| formula | space group | system | method | remark | result | measured |
|---|---|---|---|---|---|---|
| rhombohedral ordered Mg0.5Cd0.5O | R-3m | +0.8% (0001) biaxial strain | PET-OMAD-S (machine-learned potential) | - | κl,avg (300 K) 6.686 W m⁻¹ K⁻¹; lattice thermal conductivity perpendicular to the c axis at 300 K 6.885 W m⁻¹ K⁻¹; c-axis phonon thermal conductivity κph at T = 300 K 6.288 W m⁻¹ K⁻¹; average κL at 300 K (isotopically pure) 6.819 W m⁻¹ K⁻¹ | - |
| orthorhombic ordered Mg0.75Zn0.25O | Imm2 | - | PBEsol | doubtful: two programs disagree under PBEsol | κl,avg (300 K) 23.87 W m⁻¹ K⁻¹; average κL at 300 K (isotopically pure) 24.63 W m⁻¹ K⁻¹ | - |
| Ga2AlAs3 | I-4m2 | -1% biaxial strain in the (001) plane | PET-OMAD-S (machine-learned potential) | - | κl,avg (300 K) 26.20 W m⁻¹ K⁻¹; lattice thermal conductivity perpendicular to the c axis at 300 K 27.99 W m⁻¹ K⁻¹; average κL at 300 K (isotopically pure) 26.52 W m⁻¹ K⁻¹ | - |
| zircon-type VLaO4 | - | - | r2SCAN | - | κl,avg (300 K) 8.047 W m⁻¹ K⁻¹; lattice thermal conductivity perpendicular to the c axis at 300 K 7.119 W m⁻¹ K⁻¹; c-axis phonon thermal conductivity κph at T = 300 K 9.903 W m⁻¹ K⁻¹; average κL at 300 K (isotopically pure) 8.054 W m⁻¹ K⁻¹ | - |
| Ruddlesden-Popper TiSr2O4 | I4/mmm | shear strain of +1.5% between the [001] and [110] directions | PET-OMat-S (machine-learned potential) | - | κl,avg (300 K) 4.411 W m⁻¹ K⁻¹; lattice thermal conductivity perpendicular to the c axis at 300 K 5.093 W m⁻¹ K⁻¹; c-axis phonon thermal conductivity κph at T = 300 K 3.049 W m⁻¹ K⁻¹; average κL at 300 K (isotopically pure) 4.421 W m⁻¹ K⁻¹ | TiSr2O4 (I4/mmm): thermal conductivity 2.9 W/(m K) (film, 200 nm, along c, 295 K, time-domain thermoreflectance) |
| SiGeC2 | P-4m2 | - | PET-OMAD-S+D3(BJ) (machine-learned potential) | - | κl,avg (300 K) 226.3 W m⁻¹ K⁻¹; lattice thermal conductivity perpendicular to the c axis at 300 K 244.6 W m⁻¹ K⁻¹; c-axis phonon thermal conductivity κph at T = 300 K 189.8 W m⁻¹ K⁻¹; average κL at 300 K (isotopically pure) 371.5 W m⁻¹ K⁻¹ | - |
| NaCl-type BaTe | - | - | PET-OMat-S (machine-learned potential) | - | κl,avg (300 K) 6.166 W m⁻¹ K⁻¹; average κL at 300 K (isotopically pure) 6.320 W m⁻¹ K⁻¹ | - |
| wurtzite MgSe | - | -1.2% (10-10) biaxial strain | PET-MAD-S 1.6 (machine-learned potential) | - | κl,avg (300 K) 21.71 W m⁻¹ K⁻¹; lattice thermal conductivity perpendicular to the c axis at 300 K 20.55 W m⁻¹ K⁻¹; c-axis phonon thermal conductivity κph at T = 300 K 24.04 W m⁻¹ K⁻¹; average κL at 300 K (isotopically pure) 23.76 W m⁻¹ K⁻¹ | - |
| trigonal ordered Mg0.5Zn0.5O | P3m1 | 3/3 superlattice | PET-MAD-S 1.6 (machine-learned potential) | - | κl,avg (300 K) 30.93 W m⁻¹ K⁻¹; lattice thermal conductivity perpendicular to the c axis at 300 K 38.19 W m⁻¹ K⁻¹; c-axis phonon thermal conductivity κph at T = 300 K 16.39 W m⁻¹ K⁻¹; average κL at 300 K (isotopically pure) 33.65 W m⁻¹ K⁻¹ | - |
| cuprite (Cu2O) | - | -1.5% (111) biaxial strain | PET-MAD-S 1.6 (machine-learned potential) | - | κl,avg (300 K) 4.232 W m⁻¹ K⁻¹; lattice thermal conductivity perpendicular to the c axis at 300 K 3.865 W m⁻¹ K⁻¹; c-axis phonon thermal conductivity κph at T = 300 K 4.967 W m⁻¹ K⁻¹; average κL at 300 K (isotopically pure) 4.293 W m⁻¹ K⁻¹ | unstrained Cu2O (Pn-3m): thermal conductivity 0.0558 W/(cm K) (299.6 K, 99.96% pure, large single crystal); unstrained Cu2O (cuprite, Pn-3m): thermal conductivity 5.58 W/(m K) (299 K) |
| rhombohedral Zn5Cd2O7 | R3m | - | r2SCAN | doubtful: two programs disagree under PBEsol | κl,avg (300 K) 11.04 W m⁻¹ K⁻¹; lattice thermal conductivity perpendicular to the c axis at 300 K 13.80 W m⁻¹ K⁻¹; c-axis phonon thermal conductivity κph at T = 300 K 5.520 W m⁻¹ K⁻¹; average κL at 300 K (isotopically pure) 11.64 W m⁻¹ K⁻¹ | - |
| beta-HgS | F-43m | - | PET-OMat-S+D3(BJ) (machine-learned potential) | - | κl,avg (300 K) 1.407 W m⁻¹ K⁻¹; average κL at 300 K (isotopically pure) 1.410 W m⁻¹ K⁻¹ | - |
| Mg4ZnO5 | I4/mmm | at 9 GPa | r2SCAN | - | κl,avg (300 K) 33.11 W m⁻¹ K⁻¹; lattice thermal conductivity perpendicular to the c axis at 300 K 37.45 W m⁻¹ K⁻¹; average κL at 300 K (isotopically pure) 35.46 W m⁻¹ K⁻¹ | - |
| SrZnO2 | Pnma | - | PBEsol | - | κl,avg (300 K) 4.603 W m⁻¹ K⁻¹; average κL at 300 K (isotopically pure) 4.643 W m⁻¹ K⁻¹ | - |
| cubic VLi3O4 | P-43m | - | PET-OMat-S (machine-learned potential) | - | κl,avg (300 K) 15.45 W m⁻¹ K⁻¹; average κL at 300 K (isotopically pure) 15.65 W m⁻¹ K⁻¹ | - |
| wurtzite BeTe | P6_3mc | -0.75% (11-20) biaxial strain | PET-OMat-S (machine-learned potential) | - | κl,avg (300 K) 63.73 W m⁻¹ K⁻¹; lattice thermal conductivity perpendicular to the c axis at 300 K 64.80 W m⁻¹ K⁻¹; c-axis phonon thermal conductivity κph at T = 300 K 61.60 W m⁻¹ K⁻¹; average κL at 300 K (isotopically pure) 121.6 W m⁻¹ K⁻¹ | - |
| tetragonal AgYTe2 | P-42_1m | - | PET-MAD-S 1.6 (machine-learned potential) | - | κl,avg (300 K) 1.566 W m⁻¹ K⁻¹; lattice thermal conductivity perpendicular to the c axis at 300 K 1.581 W m⁻¹ K⁻¹; c-axis phonon thermal conductivity κph at T = 300 K 1.535 W m⁻¹ K⁻¹; average κL at 300 K (isotopically pure) 1.571 W m⁻¹ K⁻¹ | - |
| HgZn2S2Se | Imm2 | - | PBEsol | doubtful | κl,avg (300 K) 2.344 W m⁻¹ K⁻¹; average κL at 300 K (isotopically pure) 2.394 W m⁻¹ K⁻¹ | - |
| rhombohedral ordered MgSe0.25Te0.75 | R3m | - | PET-OMAD-S (machine-learned potential) | - | κl,avg (300 K) 6.170 W m⁻¹ K⁻¹; lattice thermal conductivity perpendicular to the c axis at 300 K 6.690 W m⁻¹ K⁻¹; c-axis phonon thermal conductivity κph at T = 300 K 5.130 W m⁻¹ K⁻¹; average κL at 300 K (isotopically pure) 6.351 W m⁻¹ K⁻¹ | - |
| magnesite (MgCO3) | - | +1.5% (0001) biaxial strain | PET-OMat-S (machine-learned potential) | - | κl,avg (300 K) 12.26 W m⁻¹ K⁻¹; lattice thermal conductivity perpendicular to the c axis at 300 K 12.71 W m⁻¹ K⁻¹; c-axis phonon thermal conductivity κph at T = 300 K 11.36 W m⁻¹ K⁻¹; average κL at 300 K (isotopically pure) 12.57 W m⁻¹ K⁻¹ | unstrained MgCO3 (magnesite, R-3c): thermal conductivity 5.84 W/(m K) (293 K), thermal conductivity 5.82 W/(m K) (298 K, natural) |
| wurtzite BeSe | P6_3mc | - | r2SCAN | - | κl,avg (300 K) 82.78 W m⁻¹ K⁻¹; lattice thermal conductivity perpendicular to the c axis at 300 K 83.45 W m⁻¹ K⁻¹; c-axis phonon thermal conductivity κph at T = 300 K 81.45 W m⁻¹ K⁻¹; average κL at 300 K (isotopically pure) 192.0 W m⁻¹ K⁻¹ | - |
| orthorhombic SnGeSi4 | Imm2 | under an applied pressure of 0.5 GPa | PET-OMat-S (machine-learned potential) | - | κl,avg (300 K) 42.98 W m⁻¹ K⁻¹; average κL at 300 K (isotopically pure) 48.10 W m⁻¹ K⁻¹ | - |
| MgZnSe2 | P-4m2 | 4 + 4 superlattice | PET-OMAD-S (machine-learned potential) | - | κl,avg (300 K) 8.773 W m⁻¹ K⁻¹; lattice thermal conductivity perpendicular to the c axis at 300 K 9.927 W m⁻¹ K⁻¹; c-axis phonon thermal conductivity κph at T = 300 K 6.465 W m⁻¹ K⁻¹; average κL at 300 K (isotopically pure) 9.163 W m⁻¹ K⁻¹ | - |
| monoclinic AlIn2Cu3O6 | C2/m | - | r2SCAN | doubtful | κl,avg (300 K) 19.20 W m⁻¹ K⁻¹; average κL at 300 K (isotopically pure) 19.41 W m⁻¹ K⁻¹ | - |
| tetragonal BaSe3 | P-42_1m | uniaxial strain ε = +2.4% along [100] | PET-MAD-S 1.6 (machine-learned potential) | - | κl,avg (300 K) 0.821 W m⁻¹ K⁻¹; lattice thermal conductivity perpendicular to the c axis at 300 K 0.823 W m⁻¹ K⁻¹; c-axis phonon thermal conductivity κph at T = 300 K 0.817 W m⁻¹ K⁻¹; average κL at 300 K (isotopically pure) 0.823 W m⁻¹ K⁻¹ | unstrained BaSe3 (P-421m): thermal conductivity 1.07 W/(m K) (polycrystal, 295 K, total thermal conductivity of a semiconductor) |
| LiMgGaO3 | Imm2 | - | r2SCAN | - | κl,avg (300 K) 15.20 W m⁻¹ K⁻¹; average κL at 300 K (isotopically pure) 15.38 W m⁻¹ K⁻¹ | - |
| chalcopyrite SnCdAs2 | - | - | PET-OMAD-S (machine-learned potential) | - | κl,avg (300 K) 8.622 W m⁻¹ K⁻¹; lattice thermal conductivity perpendicular to the c axis at 300 K 8.635 W m⁻¹ K⁻¹; c-axis phonon thermal conductivity κph at T = 300 K 8.596 W m⁻¹ K⁻¹; average κL at 300 K (isotopically pure) 8.792 W m⁻¹ K⁻¹ | thermal conductivity 4 W/(m K) (298 K), thermal conductivity 4 W/(m K) (chalcopyrite, 300 K) |
| rhombohedral Al2O3 | R3m | - | PET-MAD-S 1.6 (machine-learned potential) | - | κl,avg (300 K) 15.90 W m⁻¹ K⁻¹; lattice thermal conductivity perpendicular to the c axis at 300 K 14.96 W m⁻¹ K⁻¹; c-axis phonon thermal conductivity κph at T = 300 K 17.78 W m⁻¹ K⁻¹; average κL at 300 K (isotopically pure) 15.91 W m⁻¹ K⁻¹ | Al2O3 (corundum, R-3c): thermal conductivity 0.3 W/(cm K) (in the basal plane, 298 K); Al2O3 (α (sapphire), R-3c): thermal conductivity 35 W/(m K) (single crystal, along c); Al2O3 (α, R-3c): thermal conductivity 36 W/(m K) (300 K) |
| orthorhombic Cd3SeTe2 | Imm2 | - | PET-OMAD-S+D3(BJ) (machine-learned potential) | - | κl,avg (300 K) 3.648 W m⁻¹ K⁻¹; average κL at 300 K (isotopically pure) 3.689 W m⁻¹ K⁻¹ | - |
| rock-salt GaN | Fm-3m | uniaxial strain ε = +2% along [001] | PET-MAD-S 1.6 (machine-learned potential) | - | κl,avg (300 K) 9.361 W m⁻¹ K⁻¹; lattice thermal conductivity perpendicular to the c axis at 300 K 9.501 W m⁻¹ K⁻¹; c-axis phonon thermal conductivity κph at T = 300 K 9.080 W m⁻¹ K⁻¹; average κL at 300 K (isotopically pure) 9.403 W m⁻¹ K⁻¹ | GaN (P63mc): thermal conductivity 2.2 W/(cm K) (n-type), thermal conductivity 2 W/(cm K) (single crystal, 1e+18 carriers per cm³, in the basal plane, 298 K, n-type, laser flash), thermal conductivity 2 W/(cm K) (single crystal, 1e+18 carriers per cm³, along c, 298 K, n-type, laser flash) |
| B3 BeS | - | - | PBEsol | - | κl,avg (300 K) 182.8 W m⁻¹ K⁻¹; average κL at 300 K (isotopically pure) 202.4 W m⁻¹ K⁻¹ | - |
| Ca2SSe | R-3m | -0.75% biaxial strain in the (0001) plane | PET-OMAD-S (machine-learned potential) | - | κl,avg (300 K) 9.751 W m⁻¹ K⁻¹; lattice thermal conductivity perpendicular to the c axis at 300 K 9.501 W m⁻¹ K⁻¹; c-axis phonon thermal conductivity κph at T = 300 K 10.25 W m⁻¹ K⁻¹; average κL at 300 K (isotopically pure) 10.26 W m⁻¹ K⁻¹ | - |